DFT results

r²SCAN gives ordered Ba0.5Sr0.5TiO3 (P4/mmm) an atomic volume of 12 Å³/atom.

r2SCAN+D3(BJ) gives ZrSe2 (I4_1/amd) an atomic volume of 26 Å³/atom.

SevenNet-0 (machine-learned potential) predicts that Ni2AlAs (Pmc21) has an atomic volume of 13 Å³/atom.

GGA-PBEsol predicts that SrHfO3 (R3m) has an atomic volume of 14 Å³/atom.

GGA-PBEsol predicts that zeta-CrZn13 has an atomic volume of 14 Å³/atom.

GGA-PBEsol gives Li6BiSbO8 (P2) an atomic volume of 10 Å³/atom.

r²SCAN predicts that ordered Zr0.5Ti0.5O2 (Pmma) (-3% biaxial strain in the (001) plane) has an atomic volume of 13 Å³/atom.

GGA-PBEsol gives LiVF3 (R-3) (+1% biaxial strain in the (0001) plane) an atomic volume of 10 Å³/atom.

MACE-MPA-0 (machine-learned potential) gives CdIn2SiO6 (P4/mmm) (at 8 GPa) an atomic volume of 12 Å³/atom.

GGA-PBE predicts that half-Heusler VFeSb has an atomic volume of 16 Å³/atom.

GGA-PBEsol predicts that AgWO3 (Pm-3m) has an atomic volume of 12 Å³/atom.

MACE-MPA-0 (machine-learned potential) gives Cs2AgAlF6 (Fm-3m) an atomic volume of 17 Å³/atom.

GGA-PBE gives InSbTe3 (Amm2) an atomic volume of 37 Å³/atom.

When TlNiO3 (P21/c) is measured, the volume is 10.66 Å³/atom (diffraction). r²SCAN predicts that TlNiO3 (R3c) (remark: doubtful) has an atomic volume of 11 Å³/atom.

In the lab, Nb3Sn (Pm-3n) shows a volume of 18.33 Å³/atom (diffraction). SevenNet-l3i5 (machine-learned potential) gives Nb3Sn (Pm-3m) an atomic volume of 19 Å³/atom.

GFN1-xTB (tight binding) gives SnGeSi (P3m1) (-2.4% uniaxial strain along [0001]) an atomic volume of 26 Å³/atom.

PET-OMAD-S (machine-learned potential) predicts that ordered HgZnSbBr0.5Cl0.5 (P3m1) has an atomic volume of 30 Å³/atom.

SevenNet-0 (machine-learned potential) gives TiSi2O6 (C222) an atomic volume of 16 Å³/atom.

GGA-PBE predicts that ordered Hf0.25Zr0.75O2 (Amm2) has an atomic volume of 11 Å³/atom.

PET-OMat-S+D3(BJ) (machine-learned potential) predicts that Janus SnSSe (P3m1) has an atomic volume of 24 Å³/atom.

bond-order (force field) gives Cd2ZnTe3 (Imm2) (-1% biaxial strain in the (010) plane) an atomic volume of 31 Å³/atom.

Experiment gives BaFI (P4/nmm) a volume of 28.74 Å³/atom (diffraction). PBE+D3 predicts that PbFCl-type BaFI has an atomic volume of 29 Å³/atom.

MACE-MPA-0+D3(BJ) (machine-learned potential) predicts that ordered Sc0.25Al0.75N (Pm-3m) (at 8 GPa) has an atomic volume of 9 Å³/atom.

SevenNet-0 (machine-learned potential) gives InGaAlP3 (Cm) an atomic volume of 23 Å³/atom.

GGA-PBE predicts that Ba2ZrTe4 (I4/mmm) (-0.8% biaxial strain in the (001) plane) has an atomic volume of 39 Å³/atom.

GGA-PBE predicts that Ti3Rh3Co2 (Pbam) has an atomic volume of 14 Å³/atom.

GGA-PBE predicts that cubic perovskite CsCaCl3 (Pm-3m) (-1.5% biaxial strain in the (110) plane) has an atomic volume of 32 Å³/atom.

GGA-PBEsol predicts that CdHg2Se3 (C2) has an atomic volume of 25 Å³/atom.

As measured, YZn3 (Pnma) at ambient pressure has a volume of 18.62 Å³/atom (diffraction). GGA-PBEsol predicts that YZn3 (Fm-3m) (at 3 GPa) has an atomic volume of 17 Å³/atom.

r²SCAN gives Ga4N2PAs (I-42m) (+3% biaxial strain in the (110) plane) an atomic volume of 17 Å³/atom.

rev-vdW-DF2+U predicts that CeAl4 (I4/mmm) has an atomic volume of 20 Å³/atom.

GGA-PBEsol gives Pb2HfTiO6 (P4/mmm) an atomic volume of 13 Å³/atom.